Simulation summary

PBE predicts that alpha-Sn (ε_[001] = +1.6%, uniaxial) has an average volume per atom of 37 Å³/atom. In experiments on unstrained Sn (Fd-3m), the volume is 34.19 Å³/atom (diffraction).
HSE06@PBE gives rock-salt LiH (ε_[110] = -1.5%, uniaxial) a theoretical E_g of 3.9 eV.